Simulation summary

Task: estimate the DFT (PBEsol) result for Ti2CN (P-6m2).
Answer: density of states within about 0.2 eV of the Fermi level 0.353 states/eV per atom, mean Fermi velocity 4.504 10⁵ m/s, Drude plasma energy (mean over directions) 4.287 eV, Drude plasma energy (in the basal plane) 3.201 eV, Drude plasma energy (along c) 5.885 eV and resistivity times mean free path, ρλ (mean over directions) 13.21 10⁻¹⁶ Ω m²

Task: estimate the DFT (PBEsol) result for Ta3Sb (Pm-3n).
Answer: density 15.35 g/cm³, mean distance to the nearest neighbour 2.697 Å, lattice constant a 5.239 Å and mean distance from the Ta site to its 14 nearest neighbours 3.044 Å
Measurements on it find a = 5.274 Å (295 K, powder XRD).

Task: estimate the DFT (PBEsol) result for hexagonal close-packed Re (-1.2% biaxial strain parallel to (0001)).
Answer: density of states within about 0.2 eV of the Fermi level 0.743 states/eV per atom, mean Fermi velocity 5.587 10⁵ m/s, Drude plasma energy (mean over directions) 8.000 eV, Drude plasma energy (in the basal plane) 7.357 eV, Drude plasma energy (along c) 9.151 eV and resistivity times mean free path, ρλ (mean over directions) 5.709 10⁻¹⁶ Ω m²

Task: estimate the PET-OMAD-S (machine-learned potential) result for Zn3MgNa4As4 (I-42m).
Answer: bulk modulus 37 GPa

Q: What does DFT (PBEsol) give for rutile ZnF2 (P42/mnm) (ε_biax = +3% in the (001) plane, all other strains zero)?
A: The mean distance to the nearest neighbour is 2.057 Å, the shortest distance from F to its first shell of neighbours is 2.057 Å and the longest distance from F to its first shell of neighbours is 2.108 Å.

Q: What does r2SCAN meta-GGA give for Cs2GeCl6 (Fm-3m)?
A: The calculated band gap is 2.66 eV.

Task: estimate the r2SCAN meta-GGA result for PdLi (P-6m2) (remark: without LO-TO splitting).
Answer: highest zone-center phonon 396 cm⁻¹

Task: estimate the DFT (PBEsol) result for VHf2N3 (P-3m1) (remark: doubtful).
Answer: formation energy -1.68 eV per atom